DFT results

## barium zinc tungstate (Fm-3m), ε_[110] = +2.4%, uniaxial
GGA-PBEsol results
remark: doubtful
min. optical phonon freq. at Γ (imag. as negative): 76.30 cm-1

## SnSi5 (P31m)
PW91 results
harmonic mean of the directional hole effective masses: 0.210 m0

## AlB2-type yttrium diboride
GGA-PBEsol results
direction-averaged resistivity scaling figure of merit (ρ_0λ): 11.20 10⁻¹⁶ Ω m²
in-plane ρ_0 × λ (⊥ c): 10.15 10⁻¹⁶ Ω m²
ρλ figure of merit for c-axis transport: 14.13 10⁻¹⁶ Ω m²
isotropic Poisson ratio (VRH): 0.145
longitudinal wave speed c_L in a polycrystal: 8.656 km/s
aggregate shear-wave velocity V_S: 5.579 km/s

## Fe2Co3PtNi2 (Pmmm)
AM05 results
magnetic moment per atom: 1.48 Bohr magnetons per atom

## boron phosphide (Fmm2)
DFT-LDA results
remark: without LO-TO splitting
maximum zone-center phonon frequency (no LO-TO splitting): 984 cm-1
expt.: BP (zinc blende, F-43m): highest zone-centre phonon 794 cm⁻¹ (300 K, Raman scattering)

## Mg2ScGa3O8 (Cm)
GGA-PBE results
average volume per atom: 11.3 Å³/atom

## Ge3TiO8 (C2/m)
DFT-LDA results
remark: doubtful: it includes the strain energy of another functional's geometry
ΔE_f: -2.35 eV atom⁻¹

## ordered W0.5Mo0.5O3 (P21), (001)-plane biaxial strain: +1.6%
GGA-PBEsol results
calculated minimum direct energy gap: 1.298 eV